C8H10N2O6 in P1, -2.4% uniaxial strain along [100]
functional: HSE06+D3(BJ)
calculated band gap: 4.4 eV

PbMoO4 in I41/a, at p = 16 GPa
functional: LDA
electron effective mass: 0.86 electron masses

YbFe2Ge2 in I4/mmm, AFM, alternating (001) planes
functional: r2SCAN+rVV10
volume: 16 Å³ per atom

Ca2Pd3AgIn4 in P-4m2
functional: r2SCAN
formation energy: -0.6 eV per atom

PuIn2 in Cmmm
functional: PBEsol
remark: not the ground state
density of states within about 0.4 eV of the Fermi level: 2.472 states/eV per atom
largest spin moment on one atom: 5.065 μB

AlVNb2O8 in Cm, magnetic ordering: ferromagnetic
functional: HSEsol
largest spin moment on one atom: 1.815 μB

C7H7N5O2S in P-1
functional: rVV10
remark: without LO-TO splitting
highest zone-center phonon: 3457 cm⁻¹

TaS3 in Cmcm
functional: rVV10
volume: 19 Å³ per atom
experiment: TaS3 (P21/m): volume 18.55 Å³/atom (293 K, diffraction)

BaGdS2 in R-3m
functional: PBEsol
formation energy: -2.1 eV per atom

Sr3MoO6 in C2/m, -1.5% uniaxial strain parallel to [010]
functional: HSE06
calculated band gap: 3.7 eV

Sc2Ir3PdSi4 in P-4m2, on the lattice of La2Ir3PdSi4
functional: PBEsol
calculated band gap: 0.0 eV

HfSn5N8 in R-3m
functional: PBE0
calculated smallest direct gap: 2.504 eV

CoPt2Cu in P4/mmm
functional: PET-OMat-S (machine-learned potential)
lowest optical phonon at the zone centre (negative if imaginary): 78.77 cm⁻¹

C20H28I2O4 in P21/c
functional: vdW-DF3-opt2
remark: doubtful
hole mass (harmonic mean over directions): 3.643 m_e

ZrMnO4 in P21/c, at p = 3 GPa
functional: AK13
calculated band gap: 1.3 eV

CeFeC2 in Cc
functional: r2SCAN+rVV10
remark: doubtful: the gap is so narrow that the bands may be crossed or inverted
calculated band gap: 0.1 eV

CdMg5Te6 in P3m1
functional: PBEsol
bulk modulus: 37 GPa

NbMoO5 in Pmma
functional: HSE06
remark: doubtful: it includes the strain energy of another functional's geometry
formation energy: -2.2 eV per atom

Ca4N2HBr in R-3m, at the lattice parameters of Sr4N2HBr
functional: HSE06
calculated band gap: 3.1 eV

SnTiPt2Se8 in P2/m
functional: HSE06
calculated band gap: 0.6 eV

Kr in Fm-3m
functional: B3LYP
calculated smallest direct gap: 8.814 eV
experiment: Kr (solid, Fm-3m): band gap 11.61 eV

C8H6N2O2Se4 in P-1
functional: rVV10
remark: doubtful
electron effective mass: 0.71 electron masses

CsTlCu2F4 in I222
functional: PBEsol
electron effective mass: 1.29 electron masses

ZrPtGe in Pnma, +1% biaxial strain in the (001) plane, other dimensions held
functional: LAK
calculated band gap: 0.0 eV